Simulation summary

PBE+D3(BJ) run on trigonal lead tin iodide (Pb₂SnI₆) [#164], tellurium-for-iodine substitution (TeI) (site 1 of 3), 1/24 substitution finished: lattice constant a = 4.498 angstrom, cell parameter along the c axis = 20.93 angstrom, average bond length at the dopant site (3 nearest neighbors) = 3.111 angstrom, ΔV_atom/V_atom = -1.242 %
DFT (PBE) run on trigonal copper zinc sulfide (CuZnS₂) [#156] finished: calculated VBM–CBM gap = 0.00 eV
vdW-DF run on trigonal SnTiS₂Se₂ [#156], neutral selenium vacancy (VSe) (next to 3 Ti), relative to the pure elements, supercell of 24 atoms (remark: doubtful: it includes the strain energy of another functional's geometry) finished: ΔE_f = 2.16 eV
PBE+D3(BJ) run on CdI2-type magnesium bromide, neutral magnesium vacancy (VMg), 27-atom supercell at -0.5% (0001) epitaxial strain finished: average outward movement of the atoms coordinating the defect site = 0.044 angstrom, maximum host-atom displacement Δr_max = 0.046 angstrom
DFT (r2SCAN) run on rhombohedral aluminum gallium oxide (AlGaO₃) [#161] (remark: doubtful: it includes the strain energy of another functional's geometry) finished: formation energy = -2.73 eV/atom
DFT (PBE) run on ZnGePAs [R3m], neutral P vacancy, 28-atom cell finished: average outward movement of the atoms coordinating the defect site = -0.122 angstrom, maximum host-atom displacement Δr_max = 0.287 angstrom
MS2 run on wurtzite magnesia [#186], (10-10) surface, 5.7 Å thick (remark: doubtful: it includes the strain energy of another functional's geometry) finished: γ_surf = 1.42 J/m2 [measured: MgO (Fm-3m): mean surface energy 1.2 J/m² (298 K)]
vdW-DF-cx run on orthorhombic CoPtNi intermetallic [#44], (010) surface, 3.6 Å thick finished: electronic DOS in a window of about ±0.2 eV centered on the Fermi energy = 1.652 states/eV per atom, spin polarisation of the electronic states near the Fermi level = -77.74 %, largest on-site spin moment = 1.967 Bohr magnetons
DFT (r2SCAN) run on tetragonal cesium thallium tin chloride (Cs₃TlSn₂Cl₁₂) [#115] finished: electron band mass = 0.58 m0
DFT (PBE) run on rhombohedral bismuth [#166] finished: volume per atom = 36.9 A^3/atom [measured: volume 35.38 Å³/atom (diffraction)]
DFT (PBE) run on zinc-blende CdSe [F-43m], (110) surface, 8.8 Å film finished: γ_surf = 0.26 J/m2
DFT-LDA run on ZrTiN2 [P4/mmm] finished: electronic DOS in a window of about ±0.4 eV centered on the Fermi energy = 0.390 states/eV per atom
DFT-LDA run on Rb2AgSb [Cmcm], Mg substituting for Ag, 25% Mg (remark: doubtful) finished: total spin magnetic moment of the cell = 0.004 Bohr magnetons, largest on-site spin moment = 0.000 Bohr magnetons
SCAN run on trigonal ordered Ge₀.₇₅Si₀.₂₅ [#156], (11-20) surface, 6.0 Å thick hydrogen-passivated film finished: ionisation energy = 5.24 eV
DFT (PBEsol) run on Cu2Sb [P4/nmm], Ge substituting for Sb, 1 in 8 finished: energy of substitution = 0.18 eV
WC run on tetragonal magnesium mercury cadmium telluride (MgHgCd₂Te₄) [#82] (remark: doubtful: it includes the strain energy of another functional's geometry) finished: alloy formation enthalpy from the I-42d parent compounds MgCdTe₂ and HgCdTe₂ = 3.581 meV atom⁻¹